Simulation summary

When cesium gold selenide (CsAuSe2) (P4/mbm, no. 127) is calculated with r2SCAN + spin-orbit coupling, the magnitude of the valence-band spin splitting is 0.00 meV, the VB spin-splitting coefficient α is 0.00 eV Å, the CB spin splitting is 0.00 meV and the linear spin-splitting coefficient of the conduction band is 0.00 eV Å.

When BaAg6Sn2 intermetallic (P4/mmm, no. 123) is calculated with r2SCAN meta-GGA, the mean Bader atomic volume of barium is 28.2 Å3, the mean Bader atomic volume of silver is 20.2 Å3 and the mean Bader atomic volume of tin is 28.2 Å3.

We ran r2SCAN meta-GGA on GaO3PSe (P1, no. 1) and found that its elastic stiffness constant C45 is 3.7 GPa, its elastic stiffness constant C46 is -1.8 GPa and its elastic stiffness constant C56 is 7.3 GPa.

We ran r2SCAN meta-GGA on nickel titanium sulfide (NiTi2S4) (C2/m, no. 12) and found that its avg. Bader charge (Ni) is 0.69 e, its avg. Bader charge (Ti) is 1.73 e and its avg. Bader charge (S) is -1.04 e.

Experiment gives K2PtF6 (P-3m1) a formation enthalpy of -2055 kJ/mol (at 298 K, by solution calorimetry). We ran r2SCAN meta-GGA on potassium hexafluoroplatinate(IV) (P-3m1, no. 164) and found that its E_above_hull is 0.0 meV/atom, its cohesive energy (E_coh) is 3.79 eV per atom, its crystal density is 4.88 g/cm³ and its DFT+SOC formation energy is -2.399 eV per atom.

We ran r2SCAN meta-GGA on TmTiO3Cl (C2/m) and found that its energy offset between the first and second valence bands is 0.05 eV.

We ran r2SCAN meta-GGA on Y2Pt9Ga (P4/mmm) and found that its elastic stiffness constant C11 is 264 GPa, its elastic stiffness constant C12 is 163 GPa, its elastic stiffness constant C13 is 169 GPa, its elastic stiffness constant C33 is 271 GPa, its elastic stiffness constant C44 is 87.3 GPa and its elastic stiffness constant C66 is 79.1 GPa.

When Ba6UO8 (Fm-3m) is calculated with r2SCAN+U, the DOS(E_F) is 0.15 per eV per atom.

We ran r2SCAN meta-GGA on CaLaIrZn intermetallic (Amm2, no. 38) and found that its first-neighbor distance r(Ir–Zn) is 2.60 angstrom, its first-neighbor distance r(La–Ir) is 3.02 angstrom and its first-neighbor distance r(Ca–Zn) is 3.07 angstrom.

We ran r2SCAN+U on Ca2Cu3O10Ra2Tl2 (Imm2, no. 44) and found that its total magnetic moment per atom is 0.00 μB per atom.

We ran r2SCAN+U on zinc molybdenum fluoride (ZnMoF6) (R-3, no. 148) and found that its crystal density is 4.35 g/cm³.

We ran r2SCAN meta-GGA on C49-titanium disilicide and found that its DOS(E_F) is 0.24 per eV per atom.